Computed values

1. BaSr2Au8Sn3 (C2/m): r²SCAN volume per atom 24.0 Å³/atom
2. Na$_3$Ba$_9$Rh$_2$ (P-3m1, #164): r²SCAN volume per atom 51.8 Å³/atom
3. InAlO$_3$ (P6$_3$/mmc, #194): HSEsol volume per atom 10.6 Å³/atom
4. alpha-PbO2-type stannic oxide: HSE06 volume per atom 11.8 Å³/atom; vs experiment: SnO2 (P42/mnm): volume 11.92 Å³/atom (diffraction)
5. Sc$_2$In (P6$_3$/mmc, #194): r²SCAN volume per atom 23.0 Å³/atom
6. Y$_3$H$_2$ (P-3m1, #164): r2SCAN+rVV10 volume per atom 20.9 Å³/atom
7. BaRh3Pb2 (P6/mmm): r²SCAN volume per atom 22.2 Å³/atom
8. Ba$_3$CoO$_5$ (I4/mcm, #140): r2SCAN+U volume per atom 17.2 Å³/atom